DFT results

- CsHBr₂ [No. 140]: PET-MAD-S 1.6 (machine-learned potential) elastic stiffness constant C44 6.00 GPa, largest normal-mode wavenumber at the simulation cell's Brillouin-zone center 822.1 cm⁻¹, Hill-averaged Poisson ratio 0.280, polycrystalline longitudinal sound velocity 2.332 km/s, transverse elastic wave velocity in the polycrystal 1.288 km/s, Debye temperature from elastic constants 131.2 K
- Sc₄IrNi₂Cu [No. 166]: PET-OMat-S (machine-learned potential) elastic stiffness constant C44 43.22 GPa, Hill-averaged Poisson ratio 0.316
- Au₄InSnSb₂ [No. 139]: MACE-MPA-0 (machine-learned potential) elastic stiffness constant C44 2.75 GPa, Hill-averaged Poisson ratio 0.412
- Co₃Ag₂ [No. 156]: EAM (force field) elastic stiffness constant C44 42.85 GPa, Hill-averaged Poisson ratio 0.349
- CaCu₂P₂ [No. 129]: MACE-MPA-0 (machine-learned potential) elastic stiffness constant C44 17.56 GPa, Hill-averaged Poisson ratio 0.366, polycrystalline longitudinal sound velocity 4.982 km/s, transverse elastic wave velocity in the polycrystal 2.293 km/s, Debye temperature from elastic constants 304.4 K
- Sc6RuCo [I4/mmm]: MACE-MPA-0 (machine-learned potential) elastic stiffness constant C44 37.34 GPa, Hill-averaged Poisson ratio 0.275, polycrystalline longitudinal sound velocity 4.749 km/s, transverse elastic wave velocity in the polycrystal 2.645 km/s, Debye temperature from elastic constants 319.9 K
- Zr₂MoB₆ [No. 191]: SevenNet-0 (machine-learned potential) elastic stiffness constant C44 94.58 GPa, Hill-averaged Poisson ratio 0.328, polycrystalline longitudinal sound velocity 7.686 km/s, transverse elastic wave velocity in the polycrystal 3.889 km/s, Debye temperature from elastic constants 606.3 K
- Ru₈GeSi₇ [No. 123]: SevenNet-l3i5 (machine-learned potential) elastic stiffness constant C44 54.55 GPa, Hill-averaged Poisson ratio 0.394
- Y₅Sc₄Rh₄ [No. 87]: PET-MAD-S 1.6 (machine-learned potential) elastic stiffness constant C44 27.71 GPa, Hill-averaged Poisson ratio 0.357, polycrystalline longitudinal sound velocity 4.142 km/s, transverse elastic wave velocity in the polycrystal 1.956 km/s, Debye temperature from elastic constants 231.5 K
- CaZn₃Ga [No. 107]: MACE-MPA-0 (machine-learned potential) elastic stiffness constant C44 27.64 GPa, Hill-averaged Poisson ratio 0.304, polycrystalline longitudinal sound velocity 3.841 km/s, transverse elastic wave velocity in the polycrystal 2.037 km/s, Debye temperature from elastic constants 251.9 K
- Zr₂Ni₂Au [No. 127]: PET-OMat-S (machine-learned potential) elastic stiffness constant C44 63.65 GPa, Hill-averaged Poisson ratio 0.334, polycrystalline longitudinal sound velocity 4.692 km/s, transverse elastic wave velocity in the polycrystal 2.342 km/s, Debye temperature from elastic constants 307.1 K
- CaYPTe [R3m]: MACE-MPA-0 (machine-learned potential) elastic stiffness constant C44 40.80 GPa, Hill-averaged Poisson ratio 0.217, polycrystalline longitudinal sound velocity 4.816 km/s, transverse elastic wave velocity in the polycrystal 2.895 km/s, Debye temperature from elastic constants 316.2 K
- ZrNiAuAl [P-3m1]: SevenNet-0 (machine-learned potential) elastic stiffness constant C44 29.64 GPa, Hill-averaged Poisson ratio 0.403, polycrystalline longitudinal sound velocity 4.335 km/s, transverse elastic wave velocity in the polycrystal 1.746 km/s, Debye temperature from elastic constants 229.1 K
- Ta₄Nb [No. 87]: PET-OMat-S (machine-learned potential) elastic stiffness constant C44 28.46 GPa, Hill-averaged Poisson ratio 0.423, polycrystalline longitudinal sound velocity 3.884 km/s, transverse elastic wave velocity in the polycrystal 1.422 km/s, Debye temperature from elastic constants 182.5 K
- VGaO₃ [No. 194]: SevenNet-0 (machine-learned potential) (remark: doubtful: the cell is unstable against strain in DFT) elastic stiffness constant C44 53.64 GPa, Hill-averaged Poisson ratio 0.389, polycrystalline longitudinal sound velocity 6.714 km/s, transverse elastic wave velocity in the polycrystal 2.866 km/s, Debye temperature from elastic constants 435.1 K
- Mg₃ZnC₄N₈ [No. 166]: PET-OMat-S (machine-learned potential) elastic stiffness constant C44 8.01 GPa, largest normal-mode wavenumber at the simulation cell's Brillouin-zone center 2105 cm⁻¹, formation energy referenced to the R3̄m phases of MgCN₂ and ZnCN₂ -0.019 meV atom⁻¹, Hill-averaged Poisson ratio 0.357
- Fe₁₅GaGe₄ [No. 123]: SevenNet-l3i5 (machine-learned potential) elastic stiffness constant C44 63.55 GPa, Hill-averaged Poisson ratio 0.378
- Zn4SSeTe2 [I-42m]: PET-MAD-S 1.6 (machine-learned potential) elastic stiffness constant C44 36.25 GPa, Hill-averaged Poisson ratio 0.288, polycrystalline longitudinal sound velocity 4.159 km/s, transverse elastic wave velocity in the polycrystal 2.269 km/s, Debye temperature from elastic constants 258.8 K
- IrNi₂Ge₂Si [No. 99]: MACE-MPA-0 (machine-learned potential) elastic stiffness constant C44 39.58 GPa, Hill-averaged Poisson ratio 0.373, polycrystalline longitudinal sound velocity 4.371 km/s, transverse elastic wave velocity in the polycrystal 1.966 km/s, Debye temperature from elastic constants 274.7 K
- Sr2TaO4 [I4/mmm]: MACE-MPA-0 (machine-learned potential) elastic stiffness constant C44 43.84 GPa, Hill-averaged Poisson ratio 0.315, polycrystalline longitudinal sound velocity 5.438 km/s, transverse elastic wave velocity in the polycrystal 2.826 km/s, Debye temperature from elastic constants 383.5 K
- Cs2NbSeCl5 [I4mm]: PET-OMAD-S+D3(BJ) (machine-learned potential) elastic stiffness constant C44 12.11 GPa, Hill-averaged Poisson ratio 0.282, polycrystalline longitudinal sound velocity 2.729 km/s, transverse elastic wave velocity in the polycrystal 1.504 km/s, Debye temperature from elastic constants 165.0 K
- L12 Ni₃Al: PBEsol elastic stiffness constant C44 146.4 GPa, max. atomic spin moment ms 0.252 Bohr magnetons, Hill-averaged Poisson ratio 0.297, polycrystalline longitudinal sound velocity 6.549 km/s, transverse elastic wave velocity in the polycrystal 3.522 km/s, Debye temperature from elastic constants 528.0 K [measured: C44 = 125 GPa (quoted from Yoo), ordered moment = 0.075 μB (cubic Cu3Au type (L1_2), for Ni, magnetisation), Poisson's ratio = 0.3 (L1_2), Debye temperature = 467 K (Cu3Au type, calorimetric, from fit over 10 to 15 K, heat capacity)]
- CoAgAl2 [P-3m1]: PET-OMat-S (machine-learned potential) elastic stiffness constant C44 56.76 GPa, Hill-averaged Poisson ratio 0.277, polycrystalline longitudinal sound velocity 5.260 km/s, transverse elastic wave velocity in the polycrystal 2.919 km/s, Debye temperature from elastic constants 396.9 K
- Co₃Ni₂ [No. 166]: EAM (force field) elastic stiffness constant C44 59.78 GPa, Hill-averaged Poisson ratio 0.326, polycrystalline longitudinal sound velocity 5.542 km/s, transverse elastic wave velocity in the polycrystal 2.816 km/s, Debye temperature from elastic constants 421.7 K
- Sr₃Sc₂O₅Te [No. 123]: MACE-MPA-0 (machine-learned potential) elastic stiffness constant C44 36.94 GPa, Hill-averaged Poisson ratio 0.271
- MgRh2Bi4 [R-3m]: MACE-MPA-0 (machine-learned potential) elastic stiffness constant C44 28.48 GPa, Hill-averaged Poisson ratio 0.314, polycrystalline longitudinal sound velocity 2.763 km/s, transverse elastic wave velocity in the polycrystal 1.439 km/s, Debye temperature from elastic constants 163.7 K
- Al₂S₂Se [No. 109]: PET-OMat-S (machine-learned potential) elastic stiffness constant C44 20.07 GPa, largest normal-mode wavenumber at the simulation cell's Brillouin-zone center 487.1 cm⁻¹, Hill-averaged Poisson ratio 0.215, polycrystalline longitudinal sound velocity 4.569 km/s, transverse elastic wave velocity in the polycrystal 2.752 km/s, Debye temperature from elastic constants 309.5 K
- CdZnS₂ [No. 122]: Stillinger-Weber (force field) elastic stiffness constant C44 38.69 GPa, Hill-averaged Poisson ratio 0.295, polycrystalline longitudinal sound velocity 5.090 km/s, transverse elastic wave velocity in the polycrystal 2.743 km/s, Debye temperature from elastic constants 324.3 K
- In3GaPSb3 [R3m]: MACE-MPA-0 (machine-learned potential) elastic stiffness constant C44 17.00 GPa, Hill-averaged Poisson ratio 0.311, empirical-model Hv 3.038 GPa, polycrystalline longitudinal sound velocity 3.734 km/s, transverse elastic wave velocity in the polycrystal 1.955 km/s, Debye temperature from elastic constants 205.2 K
- VSe₂H [No. 160]: PET-OMAD-S+D3(BJ) (machine-learned potential) elastic stiffness constant C44 34.11 GPa, Hill-averaged Poisson ratio 0.244
- Na₂MgCoF₆ [No. 146]: CAM-B3LYP elastic stiffness constant C44 41.08 GPa, largest normal-mode wavenumber at the simulation cell's Brillouin-zone center 509.8 cm⁻¹, max. atomic spin moment ms 2.729 Bohr magnetons, Hill-averaged Poisson ratio 0.302, polycrystalline longitudinal sound velocity 6.141 km/s, transverse elastic wave velocity in the polycrystal 3.273 km/s
- MnAu3 [I4/mmm]: PET-OMat-S (machine-learned potential) elastic stiffness constant C44 47.24 GPa, Hill-averaged Poisson ratio 0.406, polycrystalline longitudinal sound velocity 3.153 km/s, transverse elastic wave velocity in the polycrystal 1.257 km/s, Debye temperature from elastic constants 164.3 K